| formula | space group | system | theory | remark | result | experiment |
|---|---|---|---|---|---|---|
| ZnK2S2 | Ibam | - | HSE06 hybrid DFT | - | calculated band gap 3.73 eV | band gap 3.9 eV (powder, diffuse reflectance) |
| AlHgCuSe3 | C2221 | - | r2SCAN+rVV10 | - | volume per atom 23.7 Å3/atom | - |
| Pb2GeO6 | Pbcn | - | SCAN | - | formation energy per atom -1.16 eV/atom | - |
| ZrBaP2 | R-3m | - | r2SCAN meta-GGA | - | Wulff-shape surface energy Σγ_hkl A_hkl/ΣA_hkl 0.51 J m⁻²; fractional area of the dominant set of symmetry-equivalent faces on the Wulff polyhedron 98 %; Wulff shape flatness 1; elongation of the Wulff shape 1.11; equilibrium morphology sphericity 0.81; formation energy at a particle size of 5 nm -1.241 eV/atom | - |
| Ba2Ni9B6 | R-3m | - | r2SCAN meta-GGA | - | ρ_calc 6.96 g/cm³; ΔE vs. competing phases 115 meV/atom; cohesion energy 5.10 eV/atom; density of states at the Fermi level 0.38 per eV per atom | - |
| Mg2Cs2S3 | C2/m | - | HSE06 hybrid DFT | - | calculated band gap 3.47 eV | - |
| Mo6Se7 | P1 | - | r2SCAN meta-GGA | - | ρ_calc 5.99 g/cm³; ΔE vs. competing phases 164 meV/atom; cohesion energy 4.40 eV/atom | - |
| V3P2O8 | P4332 | - | r2SCAN+U | - | K0 145 GPa | - |
| CuCa5O6 | C2/m | - | r2SCAN+U+rVV10 | - | volume per atom 12.9 Å3/atom | - |
| Ru2TlO6 | Fd-3m | - | r2SCAN meta-GGA | with spin-orbit coupling | ΔE vs. competing phases 94 meV/atom | - |
| FeAl3Sb4 | P-4m2 | (114) surface | r2SCAN meta-GGA | - | surface energy γ 0.62 J m⁻² | - |
| PtPbI6 | P-31c | - | r2SCAN+rVV10 | - | calculated band gap 0.81 eV | - |